BaEr2Se4 [Pnma]
functional: r2SCAN+rVV10
incompressibility: 60 GPa

Hf4PbO2 [P6_3/mmc]
functional: r2SCAN
incompressibility: 149 GPa

Si2O [R-3m]
functional: r2SCAN
incompressibility: 95 GPa

NaSrPd4Si4 [P4/mmm]
functional: r2SCAN
incompressibility: 100 GPa

Li15CuNi4(PO4)8 [P1]
functional: r2SCAN+U
incompressibility: 62 GPa

tricalcium diphosphide [C2/m]
functional: r2SCAN
incompressibility: 44 GPa

TiW3N6 [P6_3/mcm]
functional: r2SCAN
incompressibility: 240 GPa

ordered TiGe0.5Si1.5 [Amm2]
functional: r2SCAN
incompressibility: 129 GPa

inverse spinel cobalt ferrite [P4_122]
functional: r2SCAN+U
incompressibility: 193 GPa
observed: CoFe2O4 (alloy, Fd-3m): bulk modulus = 176.1 GPa (synchrotron X-ray diffraction in He or Ne)

Ni9Al6Si10 [R-3m]
functional: r2SCAN
incompressibility: 164 GPa

tin monotelluride [Pm-3m]
functional: r2SCAN+rVV10
incompressibility: 45 GPa
observed: SnTe (Fm-3m): bulk modulus = 37.8 GPa (isotropic average of measured elastic constants)

titanium(IV) oxysulfate [P4/n]
functional: r2SCAN+U+rVV10
incompressibility: 72 GPa

calcium hexaborate [P2_13]
functional: r2SCAN
incompressibility: 89 GPa

Ti2Fe2CoAl [P3m1]
functional: r2SCAN
incompressibility: 207 GPa

SrMgSbBr [R-3m]
functional: r2SCAN+rVV10
incompressibility: 28 GPa

Y8Ir24B5 [Pm-3m]
functional: r2SCAN
incompressibility: 238 GPa

CoRhAlGe2 [P3m1]
functional: r2SCAN
incompressibility: 156 GPa

ZrAl2Ge [Pmma]
functional: r2SCAN
incompressibility: 104 GPa

Fe4GaS8 [F-43m]
functional: r2SCAN+rVV10
incompressibility: 73 GPa

Ta2Si3N6 [R-3m]
functional: r2SCAN
incompressibility: 124 GPa

TlAlO2 [R32]
functional: r2SCAN
incompressibility: 82 GPa

LiFe7Co16Sn7P [I4mm]
functional: r2SCAN
incompressibility: 179 GPa

La9C48O8 [P-3m1]
functional: r2SCAN
incompressibility: 120 GPa

Ru2W3O12 [Cmm2]
functional: r2SCAN
incompressibility: 191 GPa

Y8Si5 [I4/mcm]
functional: r2SCAN
incompressibility: 72 GPa

WO3 [Cc]
functional: r2SCAN
incompressibility: 101 GPa
observed: WO3 (P21/c): bulk modulus = 27 GPa

HfZnSi [I4/mmm]
functional: LDA
incompressibility: 143 GPa

Ni2Pt7 [P-31m]
functional: r2SCAN
incompressibility: 247 GPa

Fe7Co11 [Cmmm]
functional: r2SCAN
incompressibility: 200 GPa

ReCo2Ni2 [C2/m]
functional: r2SCAN
incompressibility: 255 GPa

KIr4GaAl2Ge [P4/nmm]
functional: r2SCAN
incompressibility: 41 GPa

KPb2BiSe4 [C2/m]
functional: r2SCAN+rVV10
incompressibility: 37 GPa